Simulation summary

With r2SCAN, we obtain for trigonal zinc monosulfide (P3m1) (at p = 4 GPa) an atomic volume of 19 Å³ per atom. Experiment gives ZnS (4-layer polytype, P63mc) at ambient pressure a volume of 19.81 Å³/atom (diffraction).
With LAK, we obtain for Ca2Ta2O7 (Fd-3m) a calculated minimum direct band gap of 2.756 eV.
Calculations on Sc2FeGa4Sn2 (I4/mmm) (+0.75% biaxial strain in the (001) plane) with MACE-MPA-0 (machine-learned potential) yield an atomic volume of 20 Å³ per atom.
Calculations on tetragonal Y<sub>6</sub>Cu<sub>4</sub>AgAu (I4/mmm) with MACE-MPA-0 (machine-learned potential) yield an elastic stiffness c44 of 37.13 GPa, a Hill-averaged Poisson ratio of 0.292, a polycrystalline longitudinal sound velocity of 4.134 km s⁻¹, a v<sub>t</sub> (polycrystal) of 2.241 km s⁻¹ and a Debye temperature Θ<sub>D</sub> from the average sound velocity of 264.9 K.
With PBEsol, we obtain for cubic LiBa<sub>2</sub>O<sub>6</sub>Br (Fm-3m) an electron effective mass of 0.48 m0.
With r²SCAN+D3(BJ), we obtain for trigonal Pt<sub>2</sub>ZnGe<sub>2</sub> (P-3m1) (at p = 2 GPa) an atomic volume of 16 Å³ per atom.
With r2SCAN, we obtain for cubic Mn<sub>2</sub>FeGa (remark: doubtful) a compression modulus of 79 GPa.
With PBEsol, we obtain for trigonal IrPt<sub>4</sub>Ag<sub>3</sub> (P3m1) (+1.5% (0001) biaxial strain) (remark: doubtful) a net magnetization of 0.0 Bohr magnetons per atom.
Calculations on PrSCl (P4/nmm) with B3LYP yield a calculated E<sub>g</sub> of 2.2 eV.
With r2SCAN, we obtain for SrPt2Zn3 (Cmcm) a N(E) within ~0.4 eV of E<sub>F</sub> of 0.370 states/eV per atom and a total-energy difference E − E_P6/mmm of -13.47 meV atom⁻¹.
Calculations on WGe2 (I4/mmm) (+3.6% biaxial strain in the (001) plane, other dimensions held) with PBEsol yield a N(E) within ~0.2 eV of E<sub>F</sub> of 0.289 states/eV per atom, a mean carrier speed at the Fermi energy of 4.098 10⁵ m/s, a strain-induced change in total energy of 51.60 meV atom⁻¹ and an avg. in-plane stress (+ = tension) of 14.11 GPa.
With rev-vdW-DF2, we obtain for monoclinic Sn<sub>6</sub>P<sub>3</sub>Se<sub>4</sub>S<sub>2</sub> (C2/m) an atomic volume of 24 Å³ per atom.
Calculations on KTlO (C2/m) (-0.8% uniaxial strain along [100]) with HSE06 yield a calculated E<sub>g</sub> of 1.9 eV.
With PBEsol, we obtain for B2 CuTi (remark: without LO-TO splitting) a highest Γ-point phonon frequency of 207 cm⁻¹.
With vdW-DF-C09, we obtain for orthorhombic Y<sub>4</sub>AgAuZn<sub>2</sub> (Pmm2) a heat of formation of -0.5 eV atom⁻¹.
With N12, we obtain for cubic Rb<sub>3</sub>NiH<sub>6</sub> (Fm-3m) a calculated E<sub>g</sub> of 0.0 eV.
With SevenNet-l3i5 (machine-learned potential), we obtain for trigonal Li<sub>3</sub>ScAs<sub>2</sub> (P-3m1) an atomic volume of 16 Å³ per atom.
With LDA, we obtain for wolframite-type MgMoO4 (P2/c) an atomic volume of 10 Å³ per atom. Measurements on MgMoO4 (C2/m) find a volume of 13.23 Å³/atom (293 K, diffraction).
With HSE06, we obtain for hexagonal BaHgSn (P6<sub>3</sub>/mmc) (remark: doubtful) a N(E) within ~0.2 eV of E<sub>F</sub> of 0.038 states/eV per atom.
With HISS, we obtain for Ta2CrGe3C6 (P3m1) an atomic volume of 13 Å³ per atom.
With PET-MAD-S 1.6 (machine-learned potential), we obtain for cubic Ga<sub>4</sub>SbBi<sub>3</sub> (P-43m) a heat of formation of -0.1 eV atom⁻¹.
Calculations on orthorhombic BaCa<sub>3</sub>Se<sub>4</sub> (Cmmm) (same cell size and shape as BaCa<sub>3</sub>S<sub>4</sub>) with MS-PBEl yield a calculated E<sub>g</sub> of 2.2 eV.
With LDA, we obtain for orthorhombic W<sub>3</sub>MoS<sub>8</sub> (Imm2) (at p = 2 GPa) an atomic volume of 16 Å³ per atom.
Calculations on monoclinic In<sub>4</sub>CuO<sub>7</sub> (C2/m) (at p = 4 GPa) with r2SCAN yield a calculated E<sub>g</sub> of 0.0 eV.